First-principles data

TeSi3O8 in C2
functional: PBEsol
ΔEf: -2.37 eV atom⁻¹

monoclinic SnZnO3 in C2/m
functional: PET-OMat-S (machine-learned potential)
atomic volume: 12.8 Å^3/atom

zinc-blende AlAs, at 1 GPa
functional: PBEsol
remark: without LO-TO splitting
ω_max(Γ): 359 1/cm
lab value: AlAs (zinc blende, F-43m) at ambient pressure: highest zone-centre phonon = 363 cm⁻¹ (Raman)

tetragonal AlCoRuNb in P4mm, ε_biax = -2.4% in the (001) plane
functional: SevenNet-0 (machine-learned potential)
remark: doubtful: it relaxed to a cell whose proportions differ from the given one's by over 8%; without LO-TO splitting
ω_max(Γ): 319 1/cm

Ta2O5 in Pmmn, -3% uniaxial strain along [001]
functional: PBE
me*: 0.38 mₑ

Zr2VSnSe8 in P-3m1
functional: LDA
remark: doubtful: it includes the strain energy of another functional's geometry
ΔEf: -0.87 eV atom⁻¹

monoclinic BiSbO4 in P2_1/c
functional: PBEsol
lattice parameter a: 5.748 angstrom
length of lattice vector b: 8.580 angstrom
lattice parameter c: 7.734 angstrom
density: 7.400 g/cm3
mean nearest-neighbour (NN) spacing: 1.998 angstrom
conventional unit-cell parameter β: 111.7 degrees

rhombohedral SbBr3 in R-3
functional: PBE+D3(BJ)
lowest optical-branch frequency at the BZ center (negative for an imaginary mode): 39.07 1/cm
mean electronic dielectric constant ε∞: 5.332
mean long-wavelength refractive index: 2.309
signed birefringence (nε − nω): -0.307
lab value: SbBr3 (phase not stated): refractive index = 1.74 (at 589 nm, anisotropic crystal), size of the birefringence = 0.05 (at 589 nm)

orthorhombic Zn5CdS6 in Amm2
functional: SevenNet-0+D3(BJ) (machine-learned potential)
ΔEf: -0.52 eV atom⁻¹

D023-Ga3Zr
functional: r2SCAN
ΔEf: -0.52 eV atom⁻¹

rhombohedral Mn3SO6 in R3
functional: PBE+U
atomic volume: 10.5 Å^3/atom

CdI2-type MgBr2 in P-3m1, +1% biaxial strain in the (0001) plane
functional: PBE+D3
atomic volume: 27.4 Å^3/atom

monoclinic AlGa3B2N6 in Cm
functional: TPSS
calculated Eg (direct): 1.655 eV

rhombohedral RhMo in R-3m, ε_biax = -1% in the (0001) plane
functional: PBEsol
electronic density of states near the Fermi level (within about 0.2 eV): 0.890 states/eV per atom
average Fermi velocity: 6.097 10⁵ m/s
energy relative to the unstrained structure: 5.746 meV/atom
half-trace of the in-plane stress tensor (compression negative): -6.334 GPa

rhombohedral Ca2NBr in R-3m, ε_biax = +0.75% in the (0001) plane
functional: PBEsol
out-of-plane strain ε⊥ for the (0001) orientation: -0.392 %

tetragonal Ti2W in I4/mmm, ε_biax = +1.5% in the (001) plane
functional: TPSS
calculated band gap Eg: 0.00 eV

hexagonal Ge3Sn3N8 in P-6, ε_biax = +1.2% in the (0001) plane
functional: PBE
energy relative to the unstrained structure: 2.939 meV/atom
half-trace of the in-plane stress tensor (compression negative): 2.874 GPa

HfZr3S8 in P-43m
functional: PBE
remark: doubtful
hole effective mass mh* harmonically averaged over directions: 0.676 mₑ

rhombohedral MoS2, ε_biax = -3% in the (0001) plane
functional: PBE+D2
mean electronic dielectric constant ε∞: 12.71
lab value: unstrained MoS2 (2H, P63/mmc): electronic permittivity = 15.2 (in the basal plane, 298 K, Lorentz oscillator reflectance fit)

trigonal Mg6S2Se3Te in P3m1
functional: PBEsol
lowest optical-branch frequency at the BZ center (negative for an imaginary mode): 25.94 1/cm
mean electronic dielectric constant ε∞: 4.765
mean long-wavelength refractive index: 2.183

orthorhombic W3NbS8 in Pmm2, at 8 GPa
functional: GFN1-xTB (tight binding)
electronic density of states near the Fermi level (within about 0.4 eV): 0.296 states/eV per atom

tetragonal HgMgSe2 in P4/mmm, at 1.5 GPa
functional: MACE-MPA-0 (machine-learned potential)
atomic volume: 22.6 Å^3/atom

hexagonal Ti2Pb2P3Cl3 in P-6m2, at 1 GPa
functional: PBE
electronic density of states near the Fermi level (within about 0.2 eV): 0.383 states/eV per atom

cubic IrPtSi in F-43m
functional: SevenNet-l3i5 (machine-learned potential)
remark: without LO-TO splitting
ω_max(Γ): 303 1/cm

tetragonal Ni3Mn in P4/mmm
functional: r2SCAN
remark: doubtful: it includes the strain energy of another functional's geometry
ΔEf: -0.06 eV atom⁻¹

tetragonal SnTi2PbO6 in P4/mmm
functional: r2SCAN
atomic volume: 12.1 Å^3/atom

WS2, nanosheet, uniaxial strain εxx = +4.5%, x ∥ shortest lattice vector
functional: rSCAN
energy relative to the unstrained structure: 23.71 meV/atom
uniaxial stress (tension positive): 5.564 N/m

monoclinic ZnMg2Cl6 in C2/m, ε_biax = -2% in the (001) plane
functional: PBE+D3(BJ)
static εr: 6.2

monoclinic Au7InO4 in C2/m, ε_biax = +2% in the (100) plane
functional: LDA
calculated Eg (direct): 0.598 eV

monoclinic ScLaK2Te4 in C2/m
functional: PBEsol
remark: without LO-TO splitting
ω_max(Γ): 204 1/cm

hexagonal MoWO4 in P-6m2
functional: PBE+D3(BJ)
lattice parameter a: 2.823 angstrom
lattice parameter c: 9.998 angstrom
density: 8.273 g/cm3
mean nearest-neighbour (NN) spacing: 2.044 angstrom

MgAg2SiSe4 in I-4, on the lattice of MgAg2SiS4
functional: HSE06@PBE
calculated Eg (direct): 2.670 eV